TlBi2 (space group P6/mmm) by PW91 (remark: doubtful) → Fermi velocity averaged over the Fermi surface 10.01 10⁵ m/s
Ga4Se3S (space group P3m1, no. 156) by LDA → bulk modulus K 34 GPa
antifluorite Mg2Sn (space group Fm-3m) by LDA → bulk modulus K 50 GPa; vs observed: bulk modulus 41.3 GPa (single crystal, from measured single-crystal elastic constants)
Fe2NiCu2 (space group Immm, no. 71) by GGA-PBEsol → volume 11.1 Å³/atom
β-NaFeO2-type zinc germanium nitride, under +3% shear between [001] and [010] by GGA-PBE → average electron effective mass 0.19 m_e
Na2TaNbO6 (space group R3, no. 146), +3% biaxial (0001) strain at constant perpendicular cell length by SevenNet-0+D3(BJ) (machine-learned potential) (remark: without LO-TO splitting) → highest phonon wavenumber at q = 0 (without LO–TO splitting) 885 cm-1
2H-CuGaO2 (space group P63/mmc), +3% biaxial strain in the (0001) plane by WC → strain-induced change in total energy 14.67 meV per atom
ZnHgSeTe (space group Pmm2, no. 25), +0.5% biaxial strain parallel to (100) by GGA-PBE → a-axis length 4.336 angstrom, unit-cell parameter b 4.428 angstrom, length of lattice vector c 6.278 angstrom, density ρ 6.509 g cm⁻³, average distance from each atom to its closest neighbor 2.625 angstrom, smallest first-neighbour distance of selenium 2.544 angstrom
TiNbCu6 (space group Pmm2, no. 25) by GGA-PBEsol → volume 12.8 Å³/atom
CrFePt2Cd2 (space group R3m, no. 160) by GGA-PBE (remark: not the ground state) → net spin moment 1.24 μB/atom
MgZnSe2 (space group P3m1, no. 156) by LDA → volume 23.4 Å³/atom
NbMoO5 (space group Amm2), -1.2% biaxial strain in the (001) plane by GGA-PBEsol (remark: doubtful) → strain-induced change in total energy 4.795 meV per atom
YScTi2O6 (space group P21/c, no. 14) by GGA-PBE → calculated VBM–CBM gap 0.00 eV
CaZn2N2 (space group P-3m1, no. 164) by GGA-PBE → volume 12.7 Å³/atom
yttrium monosulfide (YS) (space group Fm-3m, no. 225), at the lattice parameters of ScS by GGA-PBEsol → elastic modulus C44 24.81 GPa, VRH Poisson's ratio 0.339; vs observed: unstrained YS (NaCl type, Fm-3m): Poisson's ratio 0.284 (polycrystal)
mercurous nitrate (HgNO3) (space group R3m, no. 160) by GGA-PBEsol (remark: without LO-TO splitting) → highest phonon wavenumber at q = 0 (without LO–TO splitting) 1266 cm-1
Ru9Rh (space group P-6m2, no. 187), -2.4% biaxial strain parallel to (0001) by GGA-PBEsol → calculated VBM–CBM gap 0.00 eV
In4TeSe2S (space group R3m, no. 160), -2.25% biaxial strain parallel to (0001) by PBE+D3(BJ) → orientationally averaged effective hole mass (harmonic average) 0.283 m_e, strain-induced change in total energy 7.272 meV per atom, avg. in-plane stress (+ = tension) -1.780 GPa
KLaZr2O6 (space group Amm2, no. 38) by GGA-PBEsol (remark: doubtful) → average electron effective mass 0.72 m_e
Sr3Co2O5Cl2 (space group I4/mmm, no. 139), +1.5% uniaxial strain parallel to [110] by PBE+D3(BJ) → average lateral strain -0.388 %
Ir (space group Im-3m) by LDA (remark: doubtful) → net spin moment 0.00 μB/atom
PtPd2NiGe4 (space group Pm, no. 6), -4.5% biaxial strain parallel to (001) by r²SCAN → volume 15.0 Å³/atom
MnP-type nickel germanide by LDA → volume 12.8 Å³/atom; vs observed: volume 13.40 Å³/atom (diffraction)
Rb3CrBr6 (space group I4/mmm, no. 139), at a pressure of 8 GPa by r²SCAN → net spin moment 0.30 μB/atom
CsRbAgAsCl6 (space group F-43m) by r²SCAN → average electron effective mass 0.35 m_e
PbCd4Se5 (space group Imm2, no. 44) by LDA → formation energy from the elements -0.46 eV atom⁻¹
Hg2SnSe2Te (space group Imm2, no. 44) by GGA-PBEsol → formation energy from the elements -0.21 eV atom⁻¹
W2CoPt (space group Pmm2, no. 25) by WC → density of states within about 0.2 eV of the Fermi energy 0.587 states/eV per atom, Fermi velocity averaged over the Fermi surface 4.446 10⁵ m/s
Pb2HfZrO6 (space group P4/mmm) by GGA-PBE → calculated minimum direct band gap 2.369 eV
TaSbO5 (space group I4mm, no. 107), at a pressure of 9 GPa by GLLB-SC → calculated minimum direct band gap 4.642 eV
Heusler MoCo2Si (space group Fm-3m, no. 225) by WC → density of states within about 0.2 eV of the Fermi energy 1.724 states/eV per atom, Fermi velocity averaged over the Fermi surface 1.689 10⁵ m/s, spin polarization ratio near the Fermi energy -30.63 %, maximum atom-resolved spin moment 0.930 μ_B
SnHfSe4 (space group Cmmm, no. 65) by MACE-MPA-0 (machine-learned potential) → volume 27.1 Å³/atom